Simulation summary

A15 HgTi3; PBE; volume: 17.6 Å³/atom; vs lab value: volume = 17.44 Å³/atom (diffraction)